Simulation summary

Compound, Symmetry, System, Functional, Result, measured
Sc2GaAlN4, "P4/mmm, tetragonal", at 4.5 GPa, HSE06, computed electronic band gap 1.66 eV, -
HfZrTiS6, "Cm, monoclinic", "uniaxial strain ∥ [010]: +2.4%, transverse dimensions constant", rVV10, "strain energy per atom 5.139 meV per atom; σ (uniaxial, tension positive) 3.066 GPa", -
TaGaAs, "P4/nmm, tetragonal", -, PBEsol, "average DOS within approximately ±0.2 eV of the Fermi level 0.373 states/eV per atom; direction-averaged Drude plasma frequency 4.560 eV; free-carrier plasma energy in the ab plane 5.077 eV; bare c-axis plasma frequency ωp,c 3.288 eV; orientation-averaged ρλ product 14.85 10⁻¹⁶ Ω m²; basal-plane ρλ 12.53 10⁻¹⁶ Ω m²", -
Sr2Zn3, "P-3m1, trigonal", -, vdW-DF-cx, average DOS within approximately ±0.2 eV of the Fermi level 0.706 states/eV per atom, -
NaAgF4, I4/mcm, -, r2SCAN, a-axis length 5.497 Å; length of lattice vector c 10.46 Å; D_calc 4.348 g/cc; avg. NN distance rNN 2.005 Å; average distance between Ag and its 4 nearest neighbours 1.927 Å, "a = 5.54, c = 10.56 Å (diffraction), density 4.23 g/cm³ (KBrF4 type, powder, X-ray density)"
Cs2Ga2BrCl5, P1, -1% biaxial strain in the (001) plane, PBEsol, lowest optical phonon frequency at Γ (imaginary shown as negative) 32.66 cm⁻¹; average ε∞ 2.871; n∞ (orientational average) 1.694, -
Ga6Se5S, "P3m1, trigonal", at 1.5 GPa, rVV10, mean atomic volume 24.0 Å3/atom, -
Hg4STe3, "Pmm2, orthorhombic", -, PET-MAD-S 1.6 (machine-learned potential), formation energy from the elements -0.20 eV per atom, -